compound  symmetry  case  theory  remark  calculated E_gap [eV]  experiment
Ge2Bi2Te5  Cm  -  PBE0  doubtful  1.54  -
Nb2AsP  Imm2  (010) surface, 6.8 Å film  DFT (LDA)  -  0.00  -
AlSb  F-43m  -  SCAN  -  1.45  band gap = 1.6 eV (sphalerite, 298 K)
Co2SiO4  Fd-3m  -  HSE03  -  0.00  -
(001)-oriented Mg2AgSn2 surface  I41/amd  10.5 Å film  DFT-PBEsol  -  0.00  -
ordered W0.5Mo0.5S0.5Te1.5  Cm  2D form, 3 layers  r2SCAN+rVV10  -  0.48  -
(11-20)-oriented BaAg2S2 surface  P-3m1  8.6 Å film  PBE0@PBE  -  2.86  -
(111)-oriented Si-I surface  -  12.6 Å film, hydrogen-capped  DFT-PBE  -  1.01  bulk Si (diamond cubic, Fd-3m): band gap = 1.12 eV (300 K, absorptance spectroscopy with Tauc analysis)